| Compound | Symmetry | System | experimental value | Theory | Remark | Result |
|---|---|---|---|---|---|---|
| CdZn2O3 | I-4m2 | - | - | r²SCAN | - | volume 13 Å³ per atom |
| Al8Pt4WRu | C2/m, no. 12 | - | - | PET-OMat-S (machine-learned potential) | - | bulk modulus 157 GPa |
| CsGdTe4 | P4/nbm | - | - | HSE | doubtful: the k-points may have missed a band edge, or a crossing of bands | computed band gap 0.6 eV |
| Pt2FeW | P4/mmm, no. 123 | - | - | GGA-PBEsol | - | longitudinal speed of sound in a polycrystal 4.982 km/s; transverse speed of sound in a polycrystal 2.774 km/s; elastic Debye temperature 379.1 K |
| YTaAl | P4/nmm | - | - | r²SCAN | - | lattice constant a 4.098 Å; lattice constant c 8.092 Å |
| ordered LaRuGe0.5Si0.5 | P4mm, no. 99 | neutral Ru interstitial, 24-atom supercell, elemental reference states | - | HSE | doubtful: it includes the strain energy of another functional's geometry | formation energy 1.0 eV |
| SnZnKCs | Ama2, no. 40 | - | - | DFT-LDA | doubtful: it includes the strain energy of another functional's geometry | formation energy -0.1 eV per atom |
| InPt5 | - | (010)-oriented film, roughly 12 Å in thickness, outermost Pt sites occupied by Ag | - | BLYP | - | computed band gap 0.0 eV |
| AlNi4V | C2/m, no. 12 | - | - | HSE | - | density of states within about 0.4 eV of the Fermi level 0.504 states/eV per atom |
| InAl2BN4 | P-42m | Sc substituting for In, 1 in 8 | - | GGA-PBEsol | - | substitution energy -3.0 eV |
| beta-InSe | P63/mmc | - | band gap 1.34 eV (as the energy of the lowest free exciton, at 17 K, by optical absorption, on a single crystal) | revTPSS | - | computed widest gap near the Fermi level 0.648 eV; computed gap between filled and empty levels 0.648 eV |
| Au4MnY(110) surface | P4/mmm, no. 123 | film thickness 10.0 Å | - | GGA-PBEsol | - | work function 4.1 eV |
| Ba3GeO | Pnma | (001) surface, 3.7 Å film | - | GGA-PBEsol | - | electron affinity 2.2 eV |
| Ti2GeO6 | C222, no. 21 | - | - | revTPSS | doubtful | mean electron effective mass 1.64 electron masses |
| HfGe2 (hafnium digermanide) | Cmcm, no. 63 | (100) slab, film thickness 7.6 Å | bulk HfGe2 (Cmcm): band gap 0 eV (a metal, no gap) | HSE | - | computed band gap 0.0 eV |
| cubic boron arsenide | - | substitutional Cl impurity at the As site, 1 of 27 replaced | undoped BAs (cubic (zinc blende), F-43m): band gap 1.82 eV (single crystal, 300 K, UV-visible absorption) | GGA-PBEsol | - | computed widest gap near the Fermi level 0.295 eV; computed gap between filled and empty levels 0.000 eV |
| WIr5Al4 | P4/mmm | (110) surface, 4.1 Å film | - | GGA-PBEsol | - | work function 5.0 eV |
| Ga4Cu3InO8 | Pmm2, no. 25 | substitutional Zn impurity at the Ga site (site 1 of 2), 1 of 8 replaced | - | vdW-DF2 | - | substitution energy 0.9 eV |
| LiNbO3-type zinc metatitanate | - | substitutional Mo impurity at the Zn site, 1 of 8 replaced | - | vdW-DF2 | doubtful: differences from other cells or methods may come from unequal k-meshes, smearings or other settings | largest spin moment on one atom 1.511 μB |
| CuCo3(110) surface | P4/mmm, no. 123 | film thickness 3.5 Å | - | PBEsol+DMFT | - | largest lasting moment of a d shell in the paramagnet 1.286 μB; largest instantaneous moment of a d shell 1.765 μB; mass enhancement of the quasiparticles 3.908 |
| ZnAg2Ni10Sb3 | Pmm2, no. 25 | distant pair | - | GGA-PBEsol | - | density of states within about 0.4 eV of the Fermi level 0.724 states/eV per atom; interaction energy of the pair (negative for attraction) -0.620 eV |
| ScZrPtPd | F-43m | (110) surface, 7.0 Å film | - | MS1 | doubtful: it includes the strain energy of another functional's geometry | surface energy 1.3 J/m² |
| Ni2LaMgSi2(11-20) surface | P-3m1, no. 164 | film thickness 6.1 Å | - | GGA-PBEsol | - | density of states within about 0.2 eV of the Fermi level 0.779 states/eV per atom |
| BiIn2Ni6Sb | P-6m2, no. 187 | neutral vacancy on the In sublattice, 30-atom supercell, elemental reference states | - | r2SCAN+SOC | doubtful | formation energy 2.8 eV |